GGA-PBEsol gives B1 aluminium nitride a static permittivity of 18.1. In the lab, AlN (phase not stated) shows a static permittivity of 8.5 (ceramic, solid-phase sintered).

MACE-MPA-0 (machine-learned potential) predicts that Ni4GeSi3 in R3 has a volume of 11.7 Å³/atom.

GGA-PBEsol gives Ga4As3Sb in Cm (biaxial ε∥ = +0.5%, (001) plane) a longest distance from As to its first shell of neighbours of 2.496 Å and a strain normal to the (001) plane of -0.370 %.

PW91 predicts that Pb2CGe in Cm has a density of states within about 0.4 eV of the Fermi level of 0.358 states/eV per atom.

GGA-PBEsol predicts that anatase-type zirconium(IV) oxide has a volume of 14.1 Å³/atom. In the lab, ZrO2 (P21/c) shows a volume of 11.88 Å³/atom (diffraction).

DFT-LDA predicts that the Hf-W compound HfW in Pm-3m (biaxial ε∥ = +2.4%, (110) plane) (remark: without LO-TO splitting) has a top optical phonon of 164 cm-1.

GGA-PBE predicts that H2CdSnO4 in Pm (remark: doubtful) has a hole mass (harmonic mean over directions) of 1.759 m_e.

r²SCAN+rVV10 gives GeSnO2 in P4mm (under 2 GPa pressure) a calculated smallest direct gap of 1.873 eV.